Computed values

Ag5FeF8 (R-3m)
functional: r²SCAN
magnetic moment per atom: 0.4 Bohr magnetons per atom

LaBiIn2O6 (R32)
functional: PBEsol
lattice parameter a: 5.868 Å
c lattice constant: 13.94 Å
density: 8.070 g/cm^3
mean distance to the closest neighbouring atom: 2.178 Å

Ge1 Si3 Ti3 Zr1 (Pm, no. 6), +1.6% biaxial strain in the (001) plane
functional: PBE
density of states N(E) averaged over approximately EF ± 0.2 eV: 0.312 states/eV per atom
strain energy: 6.417 meV atom⁻¹
mean in-plane stress σ∥ (positive = tensile): 3.896 GPa

Mg2TiGeO6 (R3), at 20 GPa
functional: GLLB-SC
remark: doubtful
electron effective mass: 2.32 m0

L12 Pd3Fe (Pm-3m)
functional: LDA
magnetic moment per atom: 1.0 Bohr magnetons per atom
lab value: saturation moment per atom 1.09 μB (Cu3Au type, 0 K, ordered state)

cubic perovskite BaTiO3, -4.5% biaxial strain in the (001) plane
functional: MACE-MPA-0 (machine-learned potential)
min. optical phonon freq. at Γ (imag. as negative): -284.4 cm^-1

Ag1 Al1 Ga1 (R-3m, no. 166)
functional: PBEsol
density: 6.110 g/cm^3
mean distance to the closest neighbouring atom: 2.612 Å
lattice parameter a: 4.288 Å
c lattice constant: 20.95 Å
mean distance between the silver site and the 8 closest atoms: 2.623 Å

Li2LaAl (Fm-3m)
functional: RPBE+D3
density of states N(E) averaged over approximately EF ± 0.2 eV: 0.328 states/eV per atom
GH: 24.37 GPa
E_Hill: 59.78 GPa
elastic modulus C11: 64.13 GPa
elastic modulus C12: 22.59 GPa
elastic modulus C44: 27.12 GPa

La1 O2 S1 Ti1 (P4/mmm, no. 123), at 4 GPa
functional: PBE
volume change: -2.887 %

B1 Ga2 N4 Sc1 (P3m1, no. 156)
functional: GW (G0W0 from PBE)
calculated VBM–CBM gap: 3.4 eV

cubic spinel CuRh2O4, +1.5% uniaxial strain along [110]
functional: PBE
largest on-site spin moment: 0.248 Bohr magnetons
lab value: CuRh2O4 (I41/amd): ordered moment 0.56 μB (for Cu, reduced by quantum fluctuations, at 4 K, by neutron diffraction, on a powder)

Li1 O4 W2 (Fd-3m, no. 227), at 6 GPa
functional: PBE
density of states N(E) averaged over approximately EF ± 0.4 eV: 0.377 states/eV per atom

Al2 Sn1 (P6222, no. 180)
functional: RPBE
volume per atom: 21 A^3/atom

Cd3Pb3Se2Te4 (P3m1)
functional: PBE+D3(BJ)
remark: doubtful
directionally averaged hole effective mass (harmonic mean): 0.363 m0

Mo2 Se3 Te5 W2 (P3m1, no. 156)
functional: GLLB-SC
electron effective mass: 0.44 m0

NbCuCo2 (P4/mmm)
functional: WC
remark: doubtful: it includes the strain energy of another functional's geometry
formation enthalpy: -0.1 eV per atom

Al3 As1 P2 (Cm, no. 8)
functional: GFN1-xTB (tight binding)
min. optical phonon freq. at Γ (imag. as negative): 63.78 cm^-1

Ca1 S3 Ti1 (P4mm, no. 99)
functional: PBE
calculated VBM–CBM gap: 0.2 eV

O6 Sr2 Ti1 Zr1 (Amm2, no. 38)
functional: vdW-DF
calculated minimum vertical band gap: 3.262 eV

Ga1 In3 Te4 (I422, no. 97), +2.25% biaxial strain in the (001) plane, other dimensions held
functional: PET-MAD-S 1.6 (machine-learned potential)
strain energy: 4.630 meV atom⁻¹
mean in-plane stress σ∥ (positive = tensile): 0.985 GPa

Hf2GeSiO8 (I-4m2), on the lattice of Hf2SnSiO8
functional: PBE0@PBE
calculated VBM–CBM gap: 6.9 eV

rock salt TiN (Fm-3m, no. 225), -3.6% uniaxial strain along [111]
functional: PBE
min. optical phonon freq. at Γ (imag. as negative): 518.9 cm^-1

Al1 Cs1 O4 Si1 (C2, no. 5)
functional: SevenNet-l3i5 (machine-learned potential)
energy difference ΔE with respect to the Pna21 ordered configuration: 15.07 meV atom⁻¹

beta-Ti
functional: GFN1-xTB (tight binding)
volume per atom: 18 A^3/atom
lab value: volume 17.68 Å³/atom (298 K, diffraction)